First-principles data

crystal & system & method & volume [Å³/atom] & measured \\
\hline
wurtzite zinc telluride & uniaxially strained by -1% along [11-20] & DFT-PBEsol & 27.6 & unstrained ZnTe (P63mc): volume 27.59 Å³/atom (diffraction) \\